Computed values

compound  symmetry  experimental value  theory  remark  result
europium oxysulfate  I$\bar{4}$2m  -  r2SCAN meta-GGA  the magnetic order is undecided  largest atomic moment 5.98 μB; magnetisation 1.16 T; lead of parallel spins over the best other order 0.6 meV per magnetic atom
LiCrO2  Fd-3m  LiCrO2 (R-3m): ordered moment 2.68 μB (for Cr, neutron diffraction)  r2SCAN meta-GGA  -  largest atomic moment 2.38 μB; magnetisation 0.00 T; lead of parallel spins over the best other order -63 meV per magnetic atom
BaNiS$_2$  Cmcm  -  r2SCAN meta-GGA  -  largest atomic moment 1.18 μB; magnetisation 0.00 T; size of the spin polarisation at Fermi level 0.0 %; lead of parallel spins over the best other order -106.9 meV per magnetic atom
F$_5$Mn$_2$  Immm  -  r2SCAN+U  -  largest atomic moment 4.12 μB; magnetisation 0.00 T; lead of parallel spins over the best other order -3 meV per magnetic atom
AgCoF$_5$  C2/c  -  r2SCAN+U  -  largest atomic moment 3.05 μB; magnetisation 0.00 T; lead of parallel spins over the best other order -26 meV per magnetic atom
cubic CoF6LiRb2  Fm-3m, #225  -  r2SCAN meta-GGA  -  largest atomic moment 3.08 μB; magnetisation 0.00 T; lead of parallel spins over the best other order -2 meV per magnetic atom
MnMoN  I41md  -  r2SCAN meta-GGA  -  largest atomic moment 3.24 μB; magnetisation 0.00 T; size of the spin polarisation at Fermi level 0.0 %; lead of parallel spins over the best other order -242 meV per magnetic atom
calcium chromite  P2$_1$/m  CaCr2O4 (Pnma): ordered moment 2.88 μB (for Cr, 1.5 K, neutron powder diffraction)  r2SCAN meta-GGA  -  largest atomic moment 2.39 μB; magnetisation 0.00 T; lead of parallel spins over the best other order -59 meV per magnetic atom
LiNi$_3$O$_4$  Cmmm  -  HSE06 hybrid DFT  -  largest atomic moment 1.68 μB; magnetisation 0.17 T; lead of parallel spins over the best other order -76 meV per magnetic atom
CrNp$_2$O$_6$V  P2$_1$/c  -  r2SCAN meta-GGA  -  largest atomic moment 3.27 μB; magnetisation 0.70 T; lead of parallel spins over the best other order -61 meV per magnetic atom
YMnOsO6  P312  -  r2SCAN+U  -  largest atomic moment 2.73 μB; magnetisation 0.00 T; lead of parallel spins over the best other order -6 meV per magnetic atom
Sr2MnUO6  R-3  -  r2SCAN+U  -  largest atomic moment 4.17 μB; magnetisation 0.41 T; lead of parallel spins over the best other order 1 meV per magnetic atom
ReF4  Fdd2  -  r2SCAN+rVV10  -  largest atomic moment 1.28 μB; magnetisation 0.00 T; lead of parallel spins over the best other order -49 meV per magnetic atom
double perovskite CrO$_6$OsSr$_2$  Fm$\bar{3}$m  CrO6OsSr2 (R-3): ordered moment 2.03 μB (for Cr, 2 K, neutron powder diffraction), saturation moment per atom 0.022 μB (polycrystal, 4.5 K, vibrating-sample magnetometry up to 35 T)  r2SCAN meta-GGA  -  largest atomic moment 2.20 μB; magnetisation 0.00 T; lead of parallel spins over the best other order -327 meV per magnetic atom
Cl$_6$LiMnRb$_2$  I4/mmm  -  r2SCAN+U+rVV10  -  largest atomic moment 3.79 μB; magnetisation 0.19 T; lead of parallel spins over the best other order 8 meV per magnetic atom
Ir$_6$MoU  P4/mmm  -  r2SCAN meta-GGA  -  largest atomic moment 1.14 μB; magnetisation 0.12 T; size of the spin polarisation at Fermi level 47 %; lead of parallel spins over the best other order 19 meV per magnetic atom
La6Mn4P4O7  P-4m2  -  HSE06 hybrid DFT  -  largest atomic moment 4.08 μB; magnetisation 0.00 T
quaternary Heusler MnFeCoGa  F-43m  saturation moment per atom 0.8025 μB (5 K, SQUID magnetometry)  r2SCAN meta-GGA  the magnetic order is undecided  largest atomic moment 3.17 μB; magnetisation 0.00 T; size of the spin polarisation at Fermi level 0.0 %; lead of parallel spins over the best other order -53 meV per magnetic atom
GdK$_2$O$_4$Tl  R$\bar{3}$m  -  r2SCAN meta-GGA  -  largest atomic moment 6.86 μB; magnetisation 0.00 T; lead of parallel spins over the best other order -4 meV per magnetic atom
Br$_2$IMo  Cmcm  -  r2SCAN+U+rVV10  -  largest atomic moment 2.27 μB; magnetisation 0.00 T; lead of parallel spins over the best other order -114 meV per magnetic atom
Cl$_6$HgK$_2$Ru  Fm$\bar{3}$m  -  r2SCAN+rVV10  the magnetic order is undecided  largest atomic moment 0.86 μB; magnetisation 0.00 T; size of the spin polarisation at Fermi level 0.0 %; lead of parallel spins over the best other order -1 meV per magnetic atom
CmTa$_4$C$_5$  C2/m  -  r2SCAN meta-GGA  -  largest atomic moment 6.06 μB; magnetisation 0.00 T; size of the spin polarisation at Fermi level 0.0 %; lead of parallel spins over the best other order -5 meV per magnetic atom
Cs$_4$I$_3$O$_{12}$  R$\bar{3}$m  -  r2SCAN meta-GGA  the magnetic order is undecided  largest atomic moment 0.40 μB; magnetisation 0.09 T; size of the spin polarisation at Fermi level 100 %; lead of parallel spins over the best other order 1 meV per magnetic atom
FeO$_6$RbTi$_2$  P2/m  -  r2SCAN meta-GGA  -  largest atomic moment 3.86 μB; magnetisation 0.00 T; lead of parallel spins over the best other order -36 meV per magnetic atom